Relaxed structures from a DFT study of interstitial Mn in HfZrO4 (Cmmm)

They can include metastable forms and reference structures, such as a clean host or a free molecule. Learned potentials proposed many of the starting structures, and made any amorphous part.

A periodic cell (Hf12MnO48Zr12, charge +5, net moment 2 μB), relaxed in HSE06:
73
Lattice="6.855 -6.8707 0 -6.855 -6.8707 0 0 0 -9.7154" pbc="T T T"
Hf -6.803 -6.901 -9.68
O -2.109 -6.845 -9.699
Hf -0.095 -6.739 -9.678
Hf -3.353 -3.56 -9.679
O -1.338 -3.452 -9.699
Hf 3.356 -3.395 -9.68
O -1.38 -10.318 -9.624
O 4.787 -6.85 -9.624
O 0.086 -12.338 -8.145
Zr 0.029 -10.209 -8.084
O 3.412 -9.027 -8.117
O -0.005 -8.142 -8.116
Zr 3.376 -6.961 -8.086
Zr -3.449 -6.918 -8.08
O 0.069 -5.499 -8.096
O -3.516 -4.798 -8.095
O 3.323 -4.831 -8.145
Zr 0.001 -3.378 -8.081
O -3.44 -9.012 -8.04
O -0.006 -1.285 -8.04
Hf -0.028 -13.604 -6.481
O -1.29 -10.31 -6.481
O 1.329 -10.244 -6.479
O -4.797 -6.876 -6.476
O 2.079 -6.925 -6.479
O 4.698 -6.858 -6.482
O -2.108 -6.844 -6.479
Hf -0.017 -6.846 -6.479
Hf 3.436 -3.564 -6.479
Hf -3.43 -3.451 -6.478
O -1.339 -3.453 -6.479
O 1.35 -3.422 -6.479
Zr 0.019 -10.209 -4.883
O -3.439 -9.012 -4.918
Zr 3.391 -6.958 -4.886
Zr -3.445 -6.918 -4.876
O 0.067 -5.5 -4.86
O -3.515 -4.798 -4.859
Zr -0.001 -3.38 -4.878
O -0.01 -1.286 -4.919
O 0.083 -12.337 -4.813
O 3.413 -9.026 -4.841
O -0.005 -8.142 -4.84
O 3.324 -4.83 -4.813
O -1.381 -10.318 -3.335
Hf -6.802 -6.903 -3.278
O 4.789 -6.851 -3.335
O -2.107 -6.847 -3.257
Hf -0.092 -6.74 -3.277
Hf -3.355 -3.556 -3.277
O -1.339 -3.45 -3.257
Hf 3.354 -3.396 -3.278
O -4.756 -6.927 -3.233
O 1.308 -3.371 -3.233
O 1.354 -9.962 -2.939
O 2.053 -7.207 -2.937
O -0.096 -12.438 -1.622
Zr -0.366 -10.47 -1.622
O -3.362 -8.991 -1.621
O 3.494 -8.969 -1.617
Mn 1.704 -8.584 -1.619
O -0.086 -8.2 -1.618
Zr -3.434 -6.904 -1.621
Zr 3.774 -6.698 -1.624
O -0.008 -5.504 -1.62
O -3.439 -4.794 -1.621
O 3.503 -4.73 -1.622
Zr -0.014 -3.394 -1.621
O -0.085 -1.306 -1.621
O 1.352 -9.965 -0.293
O 2.056 -7.203 -0.291
O -4.757 -6.927 -0.01
O 1.31 -3.37 -0.01

A periodic cell (Hf12MnO48Zr12, charge -1), relaxed in HSE06:
73
Lattice="6.855 -6.8707 0 -6.855 -6.8707 0 0 0 -9.7154" pbc="T T T"
O -1.304 -10.322 -9.712
O 2.035 -6.909 -9.69
O 1.367 -3.446 -9.681
Hf -0.063 -6.798 -9.603
O -2.162 -6.737 -9.618
O -0.004 -12.397 -8.094
Zr 0.008 -10.276 -8.143
O -3.413 -8.99 -8.116
O 3.455 -8.992 -8.122
Zr -3.473 -6.897 -8.074
Zr 3.434 -6.884 -8.135
O -3.446 -4.753 -8.113
O 3.467 -4.783 -8.096
Zr 0.005 -3.385 -8.092
O 0.004 -1.312 -8.121
O -0.002 -8.183 -8.048
O -0.035 -5.492 -7.988
Hf -3.4 -10.316 -6.487
O -1.304 -10.261 -6.486
O 1.363 -10.33 -6.504
O -2.09 -6.962 -6.454
O -4.784 -6.887 -6.455
O 2.112 -6.853 -6.502
O 4.772 -6.916 -6.522
Hf -3.414 -3.436 -6.506
O -1.321 -3.376 -6.466
O 1.362 -3.433 -6.481
Hf -0.017 -0.033 -6.483
Hf 0.02 -6.847 -6.395
O -3.352 -4.838 -4.957
O -0.026 -12.418 -4.883
Zr 0.03 -10.344 -4.902
Zr 3.458 -6.91 -4.868
O 3.531 -4.766 -4.901
Zr 0.048 -3.463 -4.857
O -3.431 -9.017 -4.85
O 3.395 -9.04 -4.814
O 0.3 -8.225 -4.815
Zr -3.438 -6.95 -4.848
O -0.074 -5.537 -4.83
O 0.005 -1.332 -4.842
Mn 1.907 -8.568 -3.363
O 2.061 -6.566 -3.374
O 1.432 -10.504 -3.305
O -1.282 -10.24 -3.27
O -2.122 -6.902 -3.251
Hf -3.282 -3.706 -3.265
O 1.388 -3.446 -3.251
Hf -0.018 -13.696 -3.215
O 4.753 -6.876 -3.227
O -4.753 -6.847 -3.214
O -1.261 -3.471 -3.214
Hf 3.489 -3.527 -3.245
Hf -0.018 -6.942 -3.07
O 3.316 -9.06 -1.793
Zr 0.112 -10.048 -1.694
Zr 3.264 -6.954 -1.691
O 0.012 -12.364 -1.633
O -3.426 -9.024 -1.624
Zr -3.41 -6.96 -1.582
O -3.36 -4.835 -1.572
O 3.426 -4.793 -1.616
Zr 0.103 -3.413 -1.605
O 0.026 -1.314 -1.626
O 0.071 -5.518 -1.547
O -0.53 -8.102 -1.362
O 4.719 -6.921 -0.058
Hf -0.049 -13.655 -0.044
Hf -3.357 -10.356 -0.012
O 1.374 -10.227 -0.022
O -4.785 -6.902 0
Hf -3.402 -3.456 -0.011
O -1.313 -3.404 -0.026

A periodic cell (Hf12MnO48Zr12, charge -1, net moment 2 μB), relaxed in HSE06 with forces of up to 0.15 eV/Å left:
73
Lattice="6.855 -6.8707 0 -6.855 -6.8707 0 0 0 -9.7154" pbc="T T T"
O -1.314 -10.335 -9.697
O 2.048 -6.877 -9.686
O 1.363 -3.441 -9.69
O -2.148 -6.767 -9.637
Hf -0.048 -6.815 -9.64
O 0.039 -12.404 -8.097
Zr 0.031 -10.285 -8.143
O -3.419 -8.973 -8.114
O 3.437 -8.98 -8.111
O 0.015 -8.189 -8.064
Zr -3.462 -6.865 -8.079
Zr 3.414 -6.874 -8.124
O 3.428 -4.768 -8.091
O -3.44 -4.747 -8.092
Zr 0.008 -3.408 -8.092
O 0.011 -1.324 -8.116
O -0.032 -5.503 -8.014
Hf -3.411 -10.291 -6.497
O -1.319 -10.298 -6.521
O 1.353 -10.316 -6.48
Hf 3.437 -10.288 -6.487
O -4.774 -6.883 -6.451
O -2.095 -6.932 -6.473
O 2.109 -6.884 -6.469
O 4.788 -6.881 -6.547
O -1.321 -3.384 -6.47
O 1.358 -3.437 -6.476
Hf 0.003 -0.037 -6.488
Hf 0.011 -6.863 -6.415
O -3.359 -4.826 -4.953
O -0.047 -12.433 -4.884
Zr -0.029 -10.357 -4.914
O -3.423 -8.997 -4.851
O 0.065 -8.237 -4.859
Zr -3.421 -6.929 -4.855
Zr 3.515 -6.85 -4.888
O 3.531 -4.741 -4.901
Zr 0.037 -3.461 -4.859
O 3.445 -9.018 -4.804
O -0.054 -5.541 -4.839
O 0.009 -1.338 -4.846
Mn 1.917 -8.603 -3.356
O 2.086 -6.601 -3.387
O 1.397 -10.531 -3.296
O -1.315 -10.286 -3.262
Hf -0.004 -13.712 -3.219
O -2.124 -6.858 -3.238
O 4.766 -6.892 -3.228
O -4.753 -6.848 -3.225
Hf -3.282 -3.709 -3.242
O -1.259 -3.494 -3.222
Hf 3.46 -3.497 -3.242
O 1.376 -3.438 -3.249
Hf -0.028 -6.905 -3.124
Zr 0.044 -10.154 -1.68
O 3.451 -9.064 -1.718
O -0.006 -12.388 -1.626
O -3.418 -9.008 -1.622
Zr -3.417 -6.944 -1.583
Zr 3.336 -6.904 -1.641
O 0.054 -5.515 -1.566
O -3.384 -4.835 -1.553
O 3.427 -4.77 -1.613
Zr 0.081 -3.42 -1.603
O 0.023 -1.324 -1.626
O -0.426 -8.123 -1.406
Hf -0.035 -13.682 -0.028
Hf -3.376 -10.339 -0.001
O 1.368 -10.245 -0.037
O -4.78 -6.896 0.001
O 4.741 -6.899 -0.006
Hf -3.398 -3.432 -0.012
O -1.306 -3.423 -0.008

A periodic cell (Hf12MnO48Zr12, charge +2, net moment 3 μB), relaxed in HSE06 with forces of up to 0.14 eV/Å left:
73
Lattice="6.855 -6.8707 0 -6.855 -6.8707 0 0 0 -9.7154" pbc="T T T"
O -1.367 -10.333 -9.651
Hf -6.831 -6.881 -9.691
O -2.12 -6.834 -9.699
Hf -0.075 -6.758 -9.682
O 4.774 -6.835 -9.654
Hf -3.375 -3.541 -9.681
O -1.329 -3.465 -9.699
Hf 3.383 -3.416 -9.69
O 0.055 -12.368 -8.119
Zr 0.032 -10.257 -8.093
O -3.431 -8.997 -8.074
O 3.429 -9.006 -8.119
O -0.023 -8.164 -8.119
Zr -3.466 -6.91 -8.078
Zr 3.379 -6.914 -8.095
O 0.031 -5.513 -8.084
O -3.476 -4.786 -8.082
O 3.351 -4.802 -8.121
Zr 0.017 -3.388 -8.078
O -0.017 -1.3 -8.074
Hf -0.031 -13.669 -6.479
O -1.305 -10.311 -6.476
O 1.342 -10.248 -6.477
O -4.791 -6.881 -6.478
O -2.115 -6.863 -6.479
Hf -0.033 -6.871 -6.479
O 2.065 -6.92 -6.481
O 4.712 -6.857 -6.482
Hf 3.438 -3.5 -6.479
Hf -3.414 -3.426 -6.478
O -1.332 -3.434 -6.479
O 1.343 -3.416 -6.479
Zr 0.029 -10.255 -4.863
O -3.431 -8.997 -4.884
Zr -3.465 -6.909 -4.879
Zr 3.376 -6.912 -4.865
O 0.029 -5.512 -4.876
O -3.478 -4.785 -4.873
Zr 0.019 -3.388 -4.88
O -0.016 -1.3 -4.884
O 0.057 -12.366 -4.837
O 3.43 -9.004 -4.838
O -0.021 -8.163 -4.838
O 3.352 -4.8 -4.839
O -1.366 -10.334 -3.304
Hf -6.831 -6.882 -3.267
O -2.119 -6.833 -3.258
Hf -0.072 -6.756 -3.277
O 4.775 -6.835 -3.307
Hf -3.372 -3.539 -3.275
O -1.328 -3.463 -3.258
Hf 3.384 -3.417 -3.267
O -4.766 -6.902 -3.23
O 1.319 -3.396 -3.229
O 1.349 -10.131 -3.099
O 2.063 -7.019 -3.113
O -0.059 -12.426 -1.622
Zr -0.235 -10.402 -1.618
O -3.385 -8.988 -1.621
O 3.554 -8.987 -1.621
Mn 1.704 -8.584 -1.621
O -0.147 -8.182 -1.621
Zr -3.429 -6.9 -1.621
Zr 3.643 -6.766 -1.624
O -0.003 -5.507 -1.621
O -3.444 -4.791 -1.621
O 3.466 -4.742 -1.621
Zr -0.018 -3.398 -1.621
O -0.062 -1.31 -1.621
O 1.345 -10.15 -0.129
O 2.059 -7.038 -0.143
O -4.767 -6.901 -0.013
O 1.319 -3.395 -0.012

A periodic cell (Hf12MnO48Zr12, charge +2, net moment 5 μB), relaxed in HSE06:
73
Lattice="6.855 -6.8707 0 -6.855 -6.8707 0 0 0 -9.7154" pbc="T T T"
Hf -6.813 -6.908 -9.684
O -2.116 -6.811 -9.682
Hf -0.071 -6.769 -9.685
Hf -3.376 -3.529 -9.685
O -1.331 -3.486 -9.682
Hf 3.366 -3.389 -9.684
O -1.386 -10.336 -9.636
O 4.794 -6.832 -9.636
O 0.058 -12.388 -8.121
Zr 0.043 -10.275 -8.099
O -3.44 -8.98 -8.073
O 3.412 -8.992 -8.127
O -0.005 -8.177 -8.127
Zr -3.466 -6.888 -8.075
Zr 3.366 -6.893 -8.097
O 0.031 -5.527 -8.077
O -3.478 -4.771 -8.077
O 3.349 -4.78 -8.12
Zr 0.02 -3.41 -8.075
O -0.007 -1.317 -8.073
Hf -0.042 -13.676 -6.479
O -1.303 -10.315 -6.478
O 1.343 -10.256 -6.479
Hf 3.435 -10.275 -6.479
O -4.793 -6.871 -6.479
O -2.113 -6.861 -6.479
Hf -0.028 -6.893 -6.479
O 2.065 -6.912 -6.479
O 4.711 -6.853 -6.479
Hf 3.45 -3.493 -6.479
O -1.335 -3.436 -6.479
O 1.346 -3.426 -6.479
Zr 0.042 -10.275 -4.861
O -3.44 -8.98 -4.885
Zr -3.467 -6.888 -4.883
Zr 3.364 -6.893 -4.859
O 0.031 -5.527 -4.88
O -3.479 -4.77 -4.88
Zr 0.019 -3.41 -4.883
O -0.008 -1.317 -4.885
O 0.059 -12.389 -4.837
O 3.412 -8.992 -4.83
O -0.004 -8.177 -4.83
O 3.349 -4.78 -4.837
O -1.386 -10.336 -3.322
Hf -6.813 -6.908 -3.274
O -2.116 -6.811 -3.276
Hf -0.071 -6.769 -3.273
O 4.794 -6.832 -3.321
Hf -3.377 -3.528 -3.272
O -1.332 -3.486 -3.276
Hf 3.365 -3.389 -3.274
O -4.757 -6.894 -3.219
O 1.309 -3.403 -3.22
O 1.308 -10.2 -3.103
O 2.099 -6.968 -3.104
O -0.109 -12.454 -1.621
Zr -0.316 -10.463 -1.622
O -3.388 -8.967 -1.621
O 3.628 -8.985 -1.621
Mn 1.704 -8.584 -1.62
O -0.221 -8.184 -1.621
Zr -3.399 -6.887 -1.621
Zr 3.724 -6.705 -1.62
O -0.019 -5.517 -1.621
O -3.428 -4.78 -1.621
O 3.516 -4.714 -1.621
Zr -0.049 -3.411 -1.621
O -0.059 -1.33 -1.621
O 1.308 -10.2 -0.138
O 2.1 -6.968 -0.14
O -4.757 -6.894 -0.022
O 1.31 -3.403 -0.023

A periodic cell (Hf12MnO48Zr12, charge -2, net moment 3 μB), relaxed in HSE06 with forces of up to 0.12 eV/Å left:
73
Lattice="6.855 -6.8707 0 -6.855 -6.8707 0 0 0 -9.7154" pbc="T T T"
Hf -3.425 -10.265 -9.684
O -2.105 -6.907 -9.709
O -1.327 -3.401 -9.709
Hf 0.008 -0.026 -9.686
O -1.368 -10.309 -9.625
O 4.781 -6.843 -9.603
O 0.025 -5.503 -8.17
O -3.43 -4.804 -8.182
O 0.04 -12.395 -8.098
O -3.442 -8.985 -8.053
O 3.46 -8.992 -8.121
O -0.016 -8.16 -8.108
Zr -3.473 -6.906 -8.106
O 3.365 -4.789 -8.096
Zr 0.039 -3.394 -8.107
O -0.007 -1.307 -8.054
Zr 0.027 -10.264 -8.037
Zr 3.384 -6.909 -8.029
O -1.32 -10.355 -6.491
O 1.421 -10.241 -6.52
O -4.803 -6.868 -6.489
O -2.164 -6.756 -6.526
Hf -0.071 -6.786 -6.529
O 4.718 -6.816 -6.456
O -1.266 -3.572 -6.533
Hf -3.383 -3.517 -6.541
O 1.362 -3.423 -6.488
Hf -0.071 -13.628 -6.437
O 2.035 -6.951 -6.431
Hf 3.503 -3.543 -6.433
O 3.835 -9.047 -5.076
O -0.362 -8.113 -5.054
O -3.453 -8.999 -4.872
Zr -3.484 -6.903 -4.881
O 0.045 -5.51 -4.883
O -3.455 -4.809 -4.891
Zr 0.041 -3.408 -4.887
O 0 -1.304 -4.876
O 0.041 -12.376 -4.81
Zr 3.307 -7.068 -4.764
O 3.369 -4.814 -4.823
Zr 0.148 -10.106 -4.729
Hf -3.366 -3.4 -3.355
Hf -0.008 -13.732 -3.251
O -2.151 -6.901 -3.263
Hf -0.075 -6.898 -3.327
O -1.287 -3.424 -3.263
O -1.405 -10.333 -3.239
O -4.782 -6.879 -3.226
O 4.75 -6.899 -3.245
Hf 3.419 -3.456 -3.248
O 1.326 -3.424 -3.229
O 2.056 -6.676 -3.073
O 1.444 -10.495 -2.973
Mn 1.723 -8.563 -2.652
O -0.114 -12.457 -1.593
Zr -0.145 -10.373 -1.609
O -3.429 -8.967 -1.609
O 3.488 -8.918 -1.575
O -0.034 -8.232 -1.56
Zr -3.405 -6.846 -1.629
O -0.087 -5.543 -1.634
O -3.319 -4.769 -1.638
O 3.498 -4.73 -1.575
Zr -0.035 -3.454 -1.628
O -0.03 -1.331 -1.607
Zr 3.582 -6.781 -1.537
O 1.331 -10.299 -0.006
O -4.78 -6.872 -0.032
O 2.106 -6.871 -0.017
Hf 0.004 -6.839 -0.026
Hf -3.455 -3.463 -0.041
O 1.344 -3.42 -0.032

A periodic cell (Hf12MnO48Zr12, charge -2, net moment 1 μB), relaxed in HSE06 with forces of up to 0.12 eV/Å left:
73
Lattice="6.855 -6.8707 0 -6.855 -6.8707 0 0 0 -9.7154" pbc="T T T"
Hf -3.415 -10.279 -9.687
O 1.336 -10.317 -9.704
O -2.112 -6.904 -9.71
O 2.097 -6.84 -9.705
O -1.319 -3.39 -9.713
Hf -0.007 -0.009 -9.688
O -1.353 -10.306 -9.63
O 4.76 -6.865 -9.627
O 0.023 -5.483 -8.161
O -3.436 -4.811 -8.178
O 0.024 -12.382 -8.091
O -3.432 -8.996 -8.057
O 3.455 -9.003 -8.117
O -0.02 -8.148 -8.105
Zr -3.472 -6.915 -8.106
O 3.391 -4.792 -8.09
Zr 0.045 -3.377 -8.106
O -0.013 -1.299 -8.054
Zr 0.027 -10.248 -8.034
Zr 3.38 -6.915 -8.021
O -1.299 -10.328 -6.465
O 1.407 -10.233 -6.471
O -4.806 -6.877 -6.489
Hf -0.071 -6.758 -6.526
O 4.719 -6.823 -6.455
O -2.173 -6.741 -6.527
O -1.256 -3.579 -6.537
Hf -3.37 -3.529 -6.546
O 1.373 -3.415 -6.481
Hf -0.075 -13.623 -6.43
O 2.03 -6.951 -6.429
Hf 3.509 -3.548 -6.43
O 3.882 -9.066 -5.096
O -0.404 -8.095 -5.072
O -3.438 -9.004 -4.866
Zr -3.495 -6.904 -4.883
O 0.026 -5.502 -4.861
O -3.463 -4.807 -4.892
Zr 0.045 -3.396 -4.884
O -0.002 -1.293 -4.864
O 0.037 -12.363 -4.817
Zr 3.315 -7.118 -4.754
O 3.387 -4.819 -4.82
Zr 0.169 -10.053 -4.715
Hf -3.34 -3.401 -3.355
O -2.166 -6.904 -3.256
Hf -0.11 -6.92 -3.323
Hf 3.434 -3.469 -3.251
O -1.275 -3.396 -3.252
Hf -0.019 -13.696 -3.242
O -1.356 -10.327 -3.239
O -4.789 -6.878 -3.226
O 4.745 -6.881 -3.227
O 1.348 -3.42 -3.233
O 2.011 -6.746 -3.106
O 1.44 -10.574 -3.014
Mn 1.693 -8.644 -2.842
O -0.107 -12.44 -1.576
Zr -0.095 -10.33 -1.595
O -3.409 -8.98 -1.608
O 3.402 -8.934 -1.564
Zr -3.425 -6.851 -1.623
O -0.092 -5.53 -1.646
O -3.309 -4.778 -1.634
O 3.477 -4.751 -1.585
Zr -0.01 -3.441 -1.627
O -0.024 -1.32 -1.605
O 0.013 -8.207 -1.528
Zr 3.527 -6.815 -1.541
O -4.788 -6.876 -0.026
Hf 0.002 -6.814 -0.028
Hf -3.443 -3.472 -0.046
O 1.355 -3.418 -0.028

A periodic cell (Hf12MnO48Zr12, charge +4, net moment 3 μB), relaxed in DD-RSH-CAM:
73
Lattice="6.855 -6.8707 0 -6.855 -6.8707 0 0 0 -9.7154" pbc="T T T"
Hf -6.808 -6.911 -9.674
O -2.117 -6.848 -9.706
Hf -0.106 -6.748 -9.678
Hf -3.341 -3.549 -9.678
O -1.331 -3.45 -9.706
Hf 3.361 -3.386 -9.673
O -1.367 -10.317 -9.637
O 4.774 -6.852 -9.637
O 0.073 -12.346 -8.141
Zr -0.001 -10.223 -8.066
O -3.433 -9.011 -8.053
O 3.42 -9.018 -8.111
O -0.013 -8.15 -8.111
Zr -3.453 -6.919 -8.073
Zr 3.408 -6.946 -8.066
O 0.061 -5.51 -8.102
O -3.509 -4.787 -8.103
O 3.336 -4.822 -8.141
Zr 0.005 -3.378 -8.073
O -0.015 -1.286 -8.053
Hf 0.011 -13.631 -6.479
O -1.298 -10.307 -6.479
O 1.321 -10.244 -6.479
O -4.773 -6.871 -6.479
O 2.086 -6.924 -6.479
O 4.705 -6.861 -6.479
O -2.111 -6.843 -6.479
Hf -0.017 -6.845 -6.479
Hf -3.43 -3.452 -6.479
O -1.337 -3.454 -6.479
Hf 3.396 -3.537 -6.479
O 1.326 -3.427 -6.479
Zr -0.001 -10.222 -4.892
O -3.433 -9.011 -4.905
Zr -3.453 -6.92 -4.884
Zr 3.408 -6.945 -4.892
O 0.061 -5.51 -4.855
O -3.508 -4.787 -4.855
Zr 0.005 -3.378 -4.884
O -0.014 -1.286 -4.905
O 0.072 -12.346 -4.816
O 3.421 -9.018 -4.846
O -0.013 -8.15 -4.846
O 3.335 -4.822 -4.816
O -1.367 -10.316 -3.321
Hf -6.808 -6.911 -3.285
O 4.774 -6.851 -3.321
O -2.116 -6.848 -3.252
Hf -0.106 -6.748 -3.279
Hf -3.341 -3.549 -3.28
O -1.331 -3.449 -3.252
Hf 3.361 -3.386 -3.284
O -4.757 -6.913 -3.231
O 1.31 -3.384 -3.231
O 1.357 -9.956 -2.936
O 2.05 -7.213 -2.936
O -0.092 -12.449 -1.621
Zr -0.345 -10.486 -1.621
O -3.381 -8.986 -1.621
O 3.484 -8.969 -1.621
Mn 1.704 -8.584 -1.621
O -0.076 -8.199 -1.621
Zr -3.447 -6.9 -1.621
Zr 3.753 -6.683 -1.621
O -0.018 -5.515 -1.621
O -3.429 -4.783 -1.621
O 3.499 -4.72 -1.621
Zr 0 -3.398 -1.621
O -0.066 -1.311 -1.621
O 1.358 -9.955 -0.307
O 2.051 -7.212 -0.306
O -4.758 -6.913 -0.011
O 1.31 -3.384 -0.011

A periodic cell (Hf12MnO48Zr12, charge +3, net moment 4 μB), relaxed in DD-RSH-CAM with forces of up to 0.12 eV/Å left:
73
Lattice="6.855 -6.8707 0 -6.855 -6.8707 0 0 0 -9.7154" pbc="T T T"
O -2.112 -6.839 -9.699
Hf -0.079 -6.744 -9.673
Hf -3.369 -3.554 -9.673
O -1.336 -3.459 -9.699
Hf 3.363 -3.383 -9.676
Hf 0.045 -0.044 -9.677
O -1.375 -10.32 -9.645
O 4.783 -6.849 -9.646
O 0.061 -12.367 -8.133
Zr 0.03 -10.246 -8.094
O -3.44 -8.998 -8.061
O 3.414 -9.013 -8.122
O -0.007 -8.156 -8.123
Zr -3.461 -6.909 -8.073
Zr 3.379 -6.923 -8.093
O 0.039 -5.515 -8.086
O -3.486 -4.783 -8.085
O 3.347 -4.801 -8.134
Zr 0.013 -3.389 -8.073
O -0.007 -1.3 -8.062
Hf -0.024 -13.648 -6.479
O -1.296 -10.31 -6.478
O 1.328 -10.252 -6.479
Hf 3.427 -10.291 -6.479
O -4.779 -6.871 -6.479
O -2.112 -6.86 -6.479
Hf -0.019 -6.877 -6.479
O 2.08 -6.916 -6.479
O 4.704 -6.858 -6.479
Hf 3.432 -3.521 -6.479
O -1.335 -3.437 -6.479
O 1.332 -3.427 -6.479
Zr 0.028 -10.245 -4.865
O -3.44 -8.998 -4.896
Zr -3.46 -6.909 -4.884
Zr 3.377 -6.922 -4.864
O 0.039 -5.515 -4.872
O -3.486 -4.782 -4.872
Zr 0.013 -3.389 -4.885
O -0.007 -1.3 -4.896
O 0.061 -12.367 -4.824
O 3.414 -9.012 -4.835
O -0.006 -8.155 -4.835
O 3.347 -4.801 -4.824
O -1.375 -10.319 -3.312
O -2.111 -6.839 -3.258
O 4.783 -6.848 -3.312
Hf -0.078 -6.744 -3.284
Hf -3.369 -3.553 -3.284
O -1.336 -3.458 -3.258
Hf 3.362 -3.383 -3.281
Hf 0.045 -0.044 -3.281
O -4.754 -6.903 -3.228
O 1.307 -3.394 -3.227
O 1.324 -10.104 -3.035
O 2.085 -7.06 -3.039
O -0.115 -12.464 -1.621
Zr -0.324 -10.499 -1.621
O -3.388 -8.976 -1.621
O 3.478 -8.971 -1.621
Mn 1.704 -8.584 -1.62
O -0.07 -8.198 -1.621
Zr -3.422 -6.894 -1.621
Zr 3.731 -6.669 -1.622
O -0.029 -5.513 -1.621
O -3.419 -4.784 -1.621
O 3.523 -4.704 -1.621
Zr -0.025 -3.403 -1.621
O -0.06 -1.321 -1.621
O 1.323 -10.108 -0.203
O 2.084 -7.064 -0.207
O -4.755 -6.903 -0.015
O 1.307 -3.394 -0.015

A periodic cell (Hf12MnO48Zr12, charge +1, net moment 4 μB), relaxed in DD-RSH-CAM with forces of up to 0.16 eV/Å left:
73
Lattice="6.855 -6.8707 0 -6.855 -6.8707 0 0 0 -9.7154" pbc="T T T"
O 1.325 -10.292 -9.684
O 2.105 -6.906 -9.684
O -4.769 -6.98 -9.6
O 1.343 -3.346 -9.601
O -0.002 -12.389 -8.077
Zr -0.011 -10.284 -8.077
O -3.202 -9.028 -8.075
O 3.463 -8.998 -8.074
O -0.033 -8.2 -8.074
Zr 3.442 -6.914 -8.077
Zr -3.179 -6.79 -8.078
O -0.057 -5.587 -8.076
O 3.432 -4.81 -8.078
O -3.368 -4.741 -8.076
Zr -0.244 -3.538 -8.076
O -0.222 -1.301 -8.075
Mn 1.716 -1.726 -8.002
O 1.326 -10.294 -6.466
O -4.778 -6.978 -6.541
O 2.104 -6.904 -6.466
O 1.352 -3.351 -6.543
Hf -0.074 -13.637 -6.424
O -1.3 -10.373 -6.428
Hf 3.396 -10.313 -6.432
O -2.059 -6.85 -6.373
Hf 0.034 -6.884 -6.432
O 4.73 -6.825 -6.428
Hf 3.502 -3.561 -6.425
O -1.365 -3.475 -6.373
O -3.413 -9.021 -4.865
O -0.012 -1.307 -4.866
O 0.01 -12.401 -4.806
Zr 0.037 -10.282 -4.814
O 3.42 -9.004 -4.822
O 0.008 -8.194 -4.821
Zr -3.476 -6.916 -4.841
Zr 3.391 -6.915 -4.814
O 0.059 -5.526 -4.843
O -3.483 -4.802 -4.844
O 3.419 -4.796 -4.805
Zr 0.05 -3.411 -4.839
Hf -3.406 -10.295 -3.212
O -1.314 -10.296 -3.217
O 1.352 -10.307 -3.215
O -4.779 -6.931 -3.218
O -2.133 -6.878 -3.217
O 2.077 -6.891 -3.215
O 4.745 -6.902 -3.218
Hf -0.034 -6.837 -3.216
Hf -3.392 -3.489 -3.218
O -1.292 -3.449 -3.219
O 1.354 -3.396 -3.216
Hf -0.019 -0.032 -3.214
O 0.013 -12.407 -1.621
Zr 0.027 -10.289 -1.615
O -3.416 -9.014 -1.572
O 3.423 -9.003 -1.614
O 0.008 -8.195 -1.614
Zr -3.482 -6.914 -1.589
Zr 3.403 -6.909 -1.617
O 0.059 -5.528 -1.59
O -3.485 -4.798 -1.591
O 3.417 -4.792 -1.62
Zr 0.056 -3.413 -1.588
O -0.01 -1.313 -1.573
O -2.057 -6.85 -0.065
O -1.367 -3.48 -0.063
Hf -0.056 -13.66 -0.004
O -1.306 -10.361 -0.003
Hf 3.396 -10.309 -0.002
Hf 0.035 -6.89 -0.003
O 4.736 -6.837 -0.004
Hf 3.487 -3.537 -0.004

A periodic cell (Hf12MnO48Zr12, net moment 3 μB), relaxed in DD-RSH-CAM with forces of up to 0.12 eV/Å left:
73
Lattice="6.855 -6.8707 0 -6.855 -6.8707 0 0 0 -9.7154" pbc="T T T"
O -3.404 -8.935 -8.184
O -0.012 -8.253 -8.185
O 0.023 -12.436 -8.12
Zr 0.061 -10.37 -8.146
O 3.393 -8.964 -8.118
Zr 3.412 -6.855 -8.113
Zr -3.477 -6.818 -8.145
O -0.033 -5.594 -8.068
O -3.439 -4.752 -8.12
O 3.47 -4.724 -8.067
Zr 0.026 -3.463 -8.113
O 0.046 -1.353 -8.119
Hf -3.302 -10.118 -6.552
Hf -0.115 -7.071 -6.551
O 4.801 -6.883 -6.58
O -1.363 -3.431 -6.581
O 1.339 -10.333 -6.495
Hf 3.427 -10.29 -6.502
O -1.276 -10.224 -6.518
O -2.14 -6.964 -6.519
O -4.755 -6.855 -6.495
O 2.032 -6.855 -6.54
O 1.405 -3.462 -6.54
Hf 0.012 -0.029 -6.503
Mn 1.719 -5.159 -5.394
O -0.023 -12.424 -4.879
Zr 0.02 -10.354 -4.864
O 3.43 -9.028 -4.865
O -3.428 -8.936 -4.866
O 0.011 -8.253 -4.866
Zr 3.608 -6.942 -4.863
Zr -3.436 -6.835 -4.864
O -0.141 -5.628 -4.905
O -3.393 -4.765 -4.879
O 3.58 -4.69 -4.904
Zr -0.168 -3.375 -4.861
O 0.01 -1.29 -4.865
O -1.311 -10.291 -3.251
O 1.328 -10.339 -3.254
O -2.105 -6.898 -3.251
O -4.744 -6.85 -3.255
Hf -3.41 -10.248 -3.243
Hf -6.835 -6.876 -3.233
Hf -0.007 -6.94 -3.242
O 2.082 -6.856 -3.239
O 4.81 -6.891 -3.152
O 1.358 -3.461 -3.236
Hf -3.436 -3.443 -3.233
O -1.371 -3.432 -3.151
O -0.013 -5.57 -1.66
O 3.453 -4.748 -1.66
O 0.014 -12.422 -1.622
Zr -0.003 -10.324 -1.626
O -3.405 -8.971 -1.617
O 3.391 -8.974 -1.63
O -0.01 -8.217 -1.618
Zr -3.413 -6.866 -1.626
Zr 3.397 -6.856 -1.65
O -3.431 -4.766 -1.622
Zr 0.043 -3.46 -1.65
O 0.047 -1.343 -1.63
O -1.314 -10.353 -0.015
O 1.35 -10.323 -0.03
O -4.766 -6.865 -0.03
O 4.748 -6.881 -0.012
O -2.102 -6.835 -0.015
Hf -0.002 -6.84 -0.025
O 2.084 -6.818 -0.012
O 1.355 -3.501 -0.012
Hf 3.44 -3.478 -0.025
Hf -3.39 -3.411 -0.026
O -1.31 -3.437 -0.011
Hf -0.026 -0.036 -0.025
